First-principles data

TaC [F-43m], (110) surface, 10.2 Å film
functional: r2SCAN meta-GGA
electronic DOS in a window of about ±0.2 eV centered on the Fermi energy: 0.349 states/eV per atom

AlRh<sub>3</sub> [P6<sub>3</sub>/mmc], neutral Va<sub>Rh</sub>, 24-atom cell
functional: DFT (PBEsol)
electronic DOS in a window of about ±0.4 eV centered on the Fermi energy: 1.048 states/eV per atom

As<sub>7</sub>B<sub>4</sub>Ga<sub>3</sub> [Cm], neutral Va<sub>Ga</sub> (site 1 of 3), 42-atom cell
functional: DFT (PBEsol)
average outward relaxation of the first-neighbor shell around the defect: -0.356 Å
maximum change in position of a host atom: 0.434 Å

rutile germanium dioxide
functional: r2SCAN meta-GGA
atomic volume: 9.3 Å3/atom
lab value: volume 9.26 Å³/atom (diffraction)